Simulation summary

Crystal & Space group & Method & Volume per atom [Å^3/atom] & experimental value \\
\hline
ZrVSi & No. 139 & PBE & 16.4 & ZrVSi (P4/nmm): volume 16.41 Å³/atom (diffraction) \\
Mg2MnCrO6 & No. 146 & r2SCAN+U & 9.5 & - \\
Li2CdSiO4 & No. 31 & PBE & 11.4 & Li2CdSiO4 (Pnma): volume 11.11 Å³/atom (diffraction) \\
Sc2Rh5AlB2 & No. 127 & r²SCAN & 13.1 & - \\